Calculations on SrCaAgMg in P-1 (2 + 2 superlattice) with vdW-DF-cx yield a mean atomic volume of 31.1 Å3/atom.
With PBEsol, we obtain for Zr2C (dizirconium carbide) in P-3m1, no. 164 a mean atomic volume of 16.9 Å3/atom.
With r2SCAN+D4, we obtain for In2SeS in P2/m (1 + 1 superlattice) a mean atomic volume of 25.4 Å3/atom.
With PBEsol, we obtain for CuAuCs2TeSe in C2/m, no. 12 (2 + 2 superlattice) a mean atomic volume of 39.2 Å3/atom.
With rSCAN, we obtain for chalcopyrite CuBS2 a mean atomic volume of 14.1 Å3/atom.
Calculations on Pb2CdCa4 in R-3m, no. 166 with PBEsol yield a mean atomic volume of 31.2 Å3/atom.
Calculations on Hf3Nb3Si2 in R32 (1 + 1 superlattice) with r²SCAN yield a mean atomic volume of 17.8 Å3/atom.
With PET-OMAD-S (machine-learned potential), we obtain for W3Mo3Ta2 in Pmmm, no. 47 (1 + 1 superlattice) a mean atomic volume of 16.0 Å3/atom.
Calculations on CoIr3 in I4/mmm, no. 139 with PBEsol yield a mean atomic volume of 13.2 Å3/atom.
Calculations on MoCrP2 in P-6m2, no. 187 (2 + 2 superlattice) with r2SCAN-L yield a mean atomic volume of 13.5 Å3/atom.
With r²SCAN, we obtain for Fe3Si (triiron silicide) in Pm-3n, no. 223 (remark: doubtful) a mean atomic volume of 11.6 Å3/atom. In the lab, Fe3Si (Fm-3m) shows a volume of 11.34 Å³/atom (diffraction).
Calculations on Ru4HgCdP2 in C2/m, no. 12 (2 + 2 superlattice) with PET-OMat-S (machine-learned potential) yield a mean atomic volume of 15.7 Å3/atom.